DFT results

LuCoC2 in Amm2 was studied in BEEF-vdW, where its magnetic moment equals 0.0 μB/atom.
ferroelectric tin thiohypodiphosphate was studied in B3LYP (remark: it relaxed far from the starting structure), where its formation energy equals -0.4 eV/atom.
antifluorite sodium selenide in No. 225 was studied in B3LYP, where its calculated least direct gap equals 3.32 eV.
When CsIO3 (R3m) is measured, the volume is 20.37 Å³/atom (296 K, diffraction). Within optB88-vdW, cesium iodate (CsIO3) in No. 160 is found to have a volume of 20 Å³/atom.